Simulation summary

GGA-PBEsol gives trigonal TiTaNb2N4 in P3m1 a mean atomic volume of 10 Å³/atom. PBE+D3(BJ) gives rhombohedral InB5N6 in R32 (remark: doubtful) a mh* (harmonic average over directions) of 0.752 m_0. GGA-PBE predicts that a freestanding sheet of PtPdSe2S2 (-0.8% biaxial strain in its plane) has an IP of 5.4 eV. DFT-LDA predicts that orthorhombic ordered GeS0.25Se0.75 in Imma has an E_f of -0.2 eV/atom. GGA-PBE gives cubic zirconium carbide a mean atomic volume of 13 Å³/atom. In experiments on it, the volume is 12.98 Å³/atom (298 K, diffraction). MACE-MPA-0 (machine-learned potential) gives cubic Mo3Pd in Pm-3m (remark: without LO-TO splitting) a top zone-centre optical mode of 201 cm-1. rSCAN gives cubic PtNiSi in F-43m (at 5 GPa) a theoretical bandgap of 0.0 eV. Experimentally, PtNiSi (P-62m) at ambient pressure has a band gap of 0 eV (metallic, no gap). WC predicts that CdZn3S4 in P3m1 has a theoretical bandgap of 1.7 eV. Experimentally, Cd0.25Zn0.75S (alloy, P63mc) has a band gap of 3.2 eV (film, optical absorption). GGA-PBE predicts that cubic Li8Te3O in Pm-3m has a mean atomic volume of 19 Å³/atom. r²SCAN predicts that a freestanding sheet of ordered WSe0.5Te1.5 (remark: doubtful) has an electron affinity (EA) of 3.6 eV. GGA-PBEsol predicts that tetragonal Sr2Mn2O5 in P4/mmm (started as P4/mmm) (remark: not the ground state) has an electronic DOS in a window of about ±0.2 eV centered on the Fermi energy of 0.123 states/eV per atom, a spin polarization around the Fermi energy of 40.09 %, a highest spin magnetic moment among all atomic sites of 3.192 μB and an energy difference ΔE with respect to the Pbam phase of 18.12 meV atom⁻¹. When Sr2Mn2O5 (Pbam) is measured, the ordered moment is 3.44 μB (for Mn, 20 K, neutron powder diffraction). PBE+D3(BJ) gives gray selenium (Se) a cell parameter a of 4.040 Å, a cell parameter along the c axis of 5.135 Å, a ρ_calc of 5.419 g/cm^3, an average nearest-neighbour interatomic distance of 2.445 Å, a minimum distance from Se to its nearest neighbors of 2.445 Å and a first-shell Se bond distance (max.) of 2.445 Å. Experiment gives Se (P3221) a = 4.35, c = 4.95 Å (286 K) and a density of 4.82 g/cm³ (hexagonal-rhombohedral (grey, metallic)).